[LDA] rock salt HfN (Fm-3m), at 12 GPa: theoretical energy gap = 0.00 eV; vs experiment: HfN (Fm-3m) at ambient pressure: band gap = 0 eV (a metal, no gap)
[HSE06] antifluorite K2Se (Fm-3m), at 4 GPa: theoretical energy gap = 3.36 eV
[r2SCAN] cubic Mg2Si, uniaxially strained by +2.4% along [111], zero transverse strain: theoretical energy gap = 0.39 eV; vs experiment: unstrained Mg2Si (Fm-3m): band gap = 0.79 eV
[LDA] B1 CsBr: theoretical energy gap = 4.35 eV; vs experiment: CsBr (Pm-3m): band gap = 7.3 eV
[HSE06@PBE] K2MgCl4 (I4/mmm): theoretical energy gap = 6.30 eV
[PBE] α-quartz SiO2 (P3121), +3% biaxial strain parallel to (0001): theoretical energy gap = 5.69 eV; vs experiment: unstrained SiO2 (P3121): band gap = 8.6 eV (XPS valence edge plus core-level electron energy loss onset)
[PBEsol] CdZnTe2 (P3m1): theoretical energy gap = 0.70 eV
[HSE06] SrS (Fm-3m), fixed BaS cell: theoretical energy gap = 3.69 eV; vs experiment: unstrained SrS (Fm-3m): band gap = 4.1 eV